With r²SCAN, we obtain for CoFeSi₄ in No. 74 a volume of 13 Å^3/atom. With PET-OMAD-S (machine-learned potential), we obtain for mullite-type Al₄Bi₂O₉ ((001) biaxial strain, ε = +1%) a volume of 12 Å^3/atom. Experiment gives unstrained Al4Bi2O9 (Pbam) a volume of 11.90 Å³/atom (diffraction). With PET-OMat-S+D3(BJ) (machine-learned potential), we obtain for wurtzite InP a volume of 26 Å^3/atom. As measured, InP (F-43m) has a volume of 25.27 Å³/atom (diffraction). Calculations on ordered Mg₀.₅Cd₀.₅F₂ in No. 65 ((001) biaxial strain, ε = +0.5%) with PET-MAD-S 1.6 (machine-learned potential) yield a volume of 13 Å^3/atom. With MEAM (force field), we obtain for CsCl-type PdCu ((001) biaxial strain, ε = +1%) a volume of 13 Å^3/atom. When unstrained PdCu (Pm-3m) is measured, the volume is 13.34 Å³/atom (diffraction). Calculations on Ca₂P in No. 166 with PBE+D3 yield a volume of 34 Å^3/atom. Calculations on ZnCdSSe in No. 156 with PBEsol yield a volume of 23 Å^3/atom. Calculations on WS₂ in No. 164 with LDA yield a volume of 17 Å^3/atom. Experiment gives WS2 (R3m) a volume of 17.74 Å³/atom (diffraction). With PBE, we obtain for ZrCoSc₂O₆ in No. 225 a volume of 11 Å^3/atom. Calculations on Ruddlesden-Popper Sr2TiO4 in I4/mmm with PBE yield a volume of 14 Å^3/atom. Experiment gives it a volume of 13.58 Å³/atom (diffraction). Calculations on rutile CoF₂ ((001) biaxial strain, ε = -1.6%) with LDA yield a volume of 11 Å^3/atom. Measurements on unstrained CoF2 (P42/mnm) find a volume of 11.68 Å³/atom (diffraction). With PBEsol, we obtain for full-Heusler NbFe2Al in Fm-3m (+0.75% biaxial strain in the (001) plane) a volume of 13 Å^3/atom.